Simulation summary

With revTPSS, we obtain for Ba3Ti2SnO9 (space group Pmm2, no. 25) an electron effective mass of 1.39 m0.
With PBEsol+D4, we obtain for hexagonal Na3Bi (space group P63/mmc) a min. optical phonon freq. at Γ (imag. as negative) of 33.26 cm⁻¹.
With PET-OMAD-S (machine-learned potential), we obtain for ordered W0.375Mo0.625N (space group P-6m2, no. 187) (uniaxially strained by -0.75% along [0001]) an average volume per atom of 9.9 Å³ per atom.
With DFT (PBEsol), we obtain for LaGdCuO4 (space group Cmcm, no. 63) an average volume per atom of 13.3 Å³ per atom.
Calculations on ε-TaN (space group P-62m, no. 189) (uniaxially strained by -1.6% along [0001]) with DFT (PBEsol) yield a mean lateral strain ε_lat of 0.355 %.
With DFT (PBEsol), we obtain for a sheet of ordered W0.5Mo0.5S2 (uniaxial strain ε_yy = -0.75%, y in-plane and ⊥ shortest lattice vector) (remark: doubtful) an electron effective mass of 0.44 m0.
With PW91, we obtain for alpha-Ta2C (space group P-3m1) a density of states within about 0.2 eV of the Fermi energy of 0.240 states/eV per atom.
When InSe (phase not stated) is measured, the electron mass is 0.143 m_e. With WC, we obtain for monoclinic InSe an electron effective mass of 0.20 m0.
With PET-MAD-S 1.6 (machine-learned potential), we obtain for BiInN2 (space group P4/mmm, no. 123) an average volume per atom of 14.7 Å³ per atom.
Calculations on Mn2NiAg (space group P4/mmm, no. 123) with DFT (PBE) yield a density of states within about 0.2 eV of the Fermi energy of 0.643 states/eV per atom, an average band velocity magnitude at E_F of 3.608 10⁵ m/s, a spin polarization near E_F of -54.82 % and a maximum local spin moment of 3.632 Bohr magnetons.
With DFT (PBEsol), we obtain for Ba2TiSnO6 (space group Amm2, no. 38) (ε = +2.4% along [100], all other strain components zero) a min. optical phonon freq. at Γ (imag. as negative) of 89.71 cm⁻¹, an ε_∞ (isotropic average) of 5.165 and a directionally averaged long-wavelength refractive index of 2.273.
Calculations on B2 NbRu (space group Pm-3m) with DFT (r2SCAN) yield a calculated band-gap energy of 0.00 eV.
With DFT (PBEsol), we obtain for SnSiO4 (space group P2) (+0.75% uniaxial strain along [010]) a longest Sn bond length in the first coordination shell of 1.951 Å and a mean lateral strain ε_lat of -0.101 %.
Calculations on a sheet of VSnSe4 (uniaxially strained by -2% along a shortest lattice vector) with DFT-LDA yield a net magnetic moment μ of 0.00 μ_B/atom.
With r2SCAN+rVV10, we obtain for a sheet of MnOBr a density of states within about 0.2 eV of the Fermi energy of 0.339 states/eV per atom, a spin polarization near E_F of 100 % and a maximum local spin moment of 3.879 Bohr magnetons.
Calculations on V4Al2CO (space group P-3m1) with SCAN (remark: doubtful: it includes the strain energy of another functional's geometry) yield a ΔH_f of -0.86 eV per atom.
Experimentally, Pd (Fm-3m) has a volume of 14.75 Å³/atom (diffraction). With DFT-LDA, we obtain for Pd an average volume per atom of 14.2 Å³ per atom.
Calculations on NiCu2Al (space group P2/m, no. 10) (+3.6% (010) biaxial strain) with DFT (PBEsol) yield a calculated band-gap energy of 0.00 eV.
Calculations on CuAu-ordered GaP0.5As0.5 with DFT (PBE) yield an average volume per atom of 22.2 Å³ per atom.
Calculations on LaCuS2 (space group P21/c, no. 14) (at 4 GPa) with DFT (PBEsol) yield a longest S bond length in the first coordination shell of 2.462 Å and a dilatation ΔV/V of -4.645 %.
With DFT (PBE), we obtain for SrAl2ZrO6 (space group P4/mmm) (at 2 GPa) an electron effective mass of 0.62 m0.
Calculations on ZrNb2IrSi4 (space group Pm, no. 6) with DFT (PBEsol) yield a density of 7.914 g/cc, an average nearest-neighbour interatomic distance of 2.503 Å, a length of lattice vector a of 4.978 Å, a cell length b of 3.812 Å, a c-axis length of 6.437 Å and a lattice angle β of the conventional cell of 92.59 deg.
Calculations on Ti2ZrCN2 (space group P3m1, no. 156) (ε = +2% along [1-100], all other strain components zero) with DFT (r2SCAN) yield an average nearest-neighbour interatomic distance of 2.178 Å, a minimum first-shell coordination distance d_min of C of 2.167 Å and a longest C bond length in the first coordination shell of 2.281 Å.
Calculations on Ca4P2O (space group I4/mmm, no. 139) (+2.25% (110) biaxial strain) with DFT-LDA (remark: doubtful) yield an ε_∞ (isotropic average) of 8.030 and a directionally averaged long-wavelength refractive index of 2.834.